With r2SCAN+rVV10, we obtain for Li4ZnFeO4 (P-3m1) (superlattice, 1/1 stacking) a calculated band gap of 0.00 eV.
With DFT-PBE, we obtain for FeCoNi (I4mm) a magnetic moment of 1.63 μB per atom. As measured, Fe0.3333Co0.3333Ni0.3333 (alloy, Fm-3m) has a saturation moment per atom of 1.7 μB (5 K, SQUID magnetometry).
With DFT (LDA), we obtain for a sheet of WS2 (tungsten disulfide) an electron affinity of 4.04 eV.
Calculations on TaP2 (tantalum diphosphide) (I4/mmm) with DFT-r2SCAN yield a calculated band gap of 0.00 eV.
With PET-OMat-S (machine-learned potential), we obtain for CoNiSi2Ge2 (P4mm) (superlattice, 1/1 stacking) a volume of 14.1 Å³ per atom.
With PBE+D3, we obtain for a sheet of BiSbSTe2 (two layers, parallel, Te over Sb) (remark: doubtful) an electron affinity of 4.33 eV.
With rev-vdW-DF2, we obtain for a sheet of GeSb2Se4 (two layers, parallel, Se over Ge) (remark: doubtful) a work function of 5.79 eV.
With DFT-r2SCAN, we obtain for PdAuSn8 (C222) a volume of 24.8 Å³ per atom.
Calculations on Cu2TlInSe2S2 (P-4) (superlattice, 2/2 stacking) with DFT-PBE yield a volume of 24.2 Å³ per atom.
With AM05, we obtain for PtPdGeSi (Pm) (remark: doubtful: it includes the strain energy of another functional's geometry) a formation energy of -0.60 eV per atom.
Calculations on a sheet of Y2Te2Se (two monolayers in the same orientation, tellurium above tellurium) with DFT (LDA) yield an ionization energy of 5.88 eV.
Calculations on a sheet of NiClBr (bilayer, 180° twist, Cl on top of Ni) with DFT (LDA) yield a largest spin moment on one atom of 1.335 μB and a binding energy of the two layers of 0.181 J/m².
Calculations on HfZrCN (Pm) (superlattice, 2/2 stacking) with DFT-PBE (remark: doubtful: the k-mesh, or the interpolation on it, may be too coarse) yield a density of states within about 0.4 eV of the Fermi level of 0.267 states/eV per atom.
With TPSS, we obtain for Pd2GeSi (Pmc21) a volume of 15.4 Å³ per atom.
With HSE06@PBE, we obtain for a sheet of In2SeS (bilayer, 180° twist, Se on top of S) (remark: doubtful) an ionization energy of 6.62 eV.
With PBE+D3(BJ), we obtain for a sheet of InGaTe2 (double layer, 180° relative rotation, Te facing a hollow of the other layer) a calculated smallest direct gap of 0.847 eV.
With SevenNet-0 (machine-learned potential), we obtain for In2PSb (R3m) a volume of 31.4 Å³ per atom.
With LDA (VWN), we obtain for Zr4C2SeS (P-6m2) (superlattice, 1/1 stacking) a density of states within about 0.4 eV of the Fermi level of 0.246 states/eV per atom.
With PBE0@PBE, we obtain for a sheet of HfSSe (two layers, parallel, S over Se) (remark: doubtful) an electron affinity of 4.48 eV.
Calculations on AlInGa2N2As2 (Pmm2) (superlattice, 1/1 stacking) with PBE+D3 yield a calculated band gap of 0.00 eV.
With DFT-PBE, we obtain for Al3PAs2 (I-4m2) a volume of 22.6 Å³ per atom.
With DFT-PBEsol, we obtain for Mg2LiAu (P-3m1) (superlattice, 3/3 stacking) a volume of 18.0 Å³ per atom.
Calculations on HfN (hafnium nitride) (P63/mmc) with DFT-PBE yield a calculated band gap of 0.00 eV. As measured, HfN (Fm-3m) has a band gap of 0 eV (a metal, no gap).
With PET-OMAD-S+D3(BJ) (machine-learned potential), we obtain for wurtzite mercury selenide a volume of 27.9 Å³ per atom. Measurements on HgSe (F-43m) find a volume of 27.98 Å³/atom (diffraction).
With DFT-PBEsol, we obtain for MgZnSi2S6 (P1) (superlattice, 1/1 stacking) a shear modulus (Hill average) of 18.00 GPa, a Young's modulus (Hill average) of 45.40 GPa, a highest zone-centre vibration of the computed cell of 610.4 cm⁻¹, a Poisson's ratio (Hill average) of 0.262, a longitudinal speed of sound in a polycrystal of 4.598 km/s and a transverse speed of sound in a polycrystal of 2.613 km/s.
With WC, we obtain for Mg2RbAgF6 (P4/mmm) (superlattice, 1/1 stacking) a calculated band gap of 2.99 eV.
With DFT-PBEsol, we obtain for Mn2Al2SiGe (P4mm) (superlattice, 1/1 stacking) a formation energy of -0.29 eV per atom.
With DFT-HSE06, we obtain for a sheet of Sb2Se2Te (parallel-stacked bilayer, Se on top of Te) a calculated band gap of 0.90 eV.
With DFT-PBE, we obtain for ZrTiMo2N4 (Pmm2) (superlattice, 1/1 stacking) (remark: doubtful: it includes the strain energy of another functional's geometry) a formation energy of -0.87 eV per atom.
Calculations on FePdNi2 (P4/mmm) with DFT-PBEsol yield a formation energy of -0.05 eV per atom.
Calculations on CaBi2 (Cmcm) with DFT-PBE yield a calculated band gap of 0.00 eV. When it is measured, the band gap is 0 eV (a metal, no gap).
With AM05, we obtain for PdCuSnBi (P3m1) a density of states within about 0.4 eV of the Fermi level of 0.405 states/eV per atom.